r2SCAN meta-GGA gives Si (Ia-3) a lattice constant a of 6.644 Å, a density of 2.544 g/cm³, a mean distance to the nearest neighbour of 2.315 Å, a shortest distance from Si to its first shell of neighbours of 2.315 Å and a longest distance from Si to its first shell of neighbours of 2.393 Å. Experiment gives it a = 6.636 Å (Si(III), cI16, metastable phase made under pressure) and a density of 2.559 g/cm³ (Si-III (gamma), cubic, metastable, after pressure release).
r2SCAN+D3(BJ)-ATM predicts that GaIn4P5 (I-4, tetragonal) has a formation energy of -0.39 eV per atom.
DFT (PBEsol) predicts that GaMgRu (Pmmm, orthorhombic) (+2.4% isotropic strain within the (100) plane) has a lowest optical phonon at the zone centre (negative if imaginary) of 137.2 cm⁻¹.
DFT (PBEsol) predicts that Mg3BN3 (P4/mmm) (+1% uniaxial strain along [001]) has a volume of 10.7 Å³ per atom. When unstrained Mg3BN3 (P63/mmc) is measured, the volume is 12.46 Å³/atom (diffraction).
DFT (PBEsol) predicts that C2Nb3Sn2Ti (P3m1, trigonal) (remark: doubtful: the average over energy may be far from the value at the Fermi level itself, and can even change the other way) has a density of states within about 0.2 eV of the Fermi level of 0.524 states/eV per atom.
r2SCAN meta-GGA predicts that CsI2 (C2/m) (+2.25% shear strain between [010] and [100]) has a lowest optical phonon at the zone centre (negative if imaginary) of 14.11 cm⁻¹, a mean electronic relative permittivity of 4.058 and a long-wavelength refractive index (mean over directions) of 2.014.
optB88-vdW predicts that AgInPdPt (Cmm2, orthorhombic) has a density of states within about 0.4 eV of the Fermi level of 0.296 states/eV per atom.
DFT (PBEsol) predicts that GeLi2S2Se2Sr (C2, monoclinic) ((001) in-plane biaxial strain of +2%, no out-of-plane cell relaxation) has a lowest optical phonon at the zone centre (negative if imaginary) of 80.30 cm⁻¹, a mean electronic relative permittivity of 5.565 and a long-wavelength refractive index (mean over directions) of 2.359.